Simulation summary

Experiment gives InSe (P-6m2) an optical gap of 1.9 eV (film, 2 layers, 300 K, photoluminescence). HSE06@PBE gives a two-dimensional (2D) nanosheet of ε-InSe (N = 3 layers) a theoretical band gap E$_{g}$ of 1.37 eV. DFT-PBEsol predicts that the (010) surface of WMoGeSi3 (Amm2) (6.8 Å film) has a specific surface energy of 2.33 J/m². DFT-PBEsol gives the (010) surface of TaNbAsP (Imm2) (5.1 Å film) an avg. NN distance r$_{NN}$ of 2.499 Å, a slab thickness d between the centres of the outermost atoms of 3.403 Å and a shortest interatomic contact of 2.446 Å. DFT-PBE gives an orthorhombic LaLuO$_{3}$(100) slab (6.0 Å thick) an E$_{vac}$ − E$_{VBM}$ of 5.18 eV. WC predicts that hexagonal TiNb$_{3}$C$_{2}$N$_{2}$ (No. 187) has a DOS near E$_{F}$ (about ±0.2 eV) of 0.431 states/eV per atom. WC predicts that a hexagonal ordered FeSe$_{0.5}$Te$_{0.5}$(11-20) slab (No. 187) (8.0 Å thick) (remark: doubtful: it includes the strain energy of another functional's geometry) has a specific surface energy of 0.80 J/m². RPBE predicts that the (100) surface of Si5C3Ge2 (C2) (11.4 Å film) has an E$_{vac}$ − E$_{VBM}$ of 4.35 eV. DFT-PBEsol predicts that the point defect Zn$_\text{Ga}$ in hexagonal In$_{2}$GaAlO$_{6}$ (No. 187) (substitution level 1/4) has a total magnetic moment per cell of 0.963 μB and a largest local spin magnetic moment μ$_{spin}$ of 0.136 μB.